DFT results

GGA-PBEsol gives rhombohedral Ta2LiRbO6 in R32 (P = 5 GPa) a volume of 11.9 Å^3/atom.
MACE-MPA-0+D3(BJ) (machine-learned potential) gives tetragonal Na2Si2O5 in P4/mmm (biaxial ε∥ = +1%, (100) plane) a volume of 9.7 Å^3/atom. As measured, unstrained Na2Si2O5 (P21/c) has a volume of 13.09 Å³/atom (diffraction).
GGA-PBE gives PbSnPBi in R3m (at 2 GPa) a cell parameter a of 4.809 angstrom, a c-axis length of 19.31 angstrom, a crystallographic density Dx of 7.289 g/cc, a mean nearest-neighbour (NN) spacing of 2.789 angstrom, a minimum first-shell distance around Sn of 2.808 angstrom and a longest Sn bond length in the first coordination shell of 3.007 angstrom.
MS2 gives Pb2TiSnO6 in Amm2 (remark: doubtful) a hole eff. mass (directional harmonic avg.) of 0.679 m_e.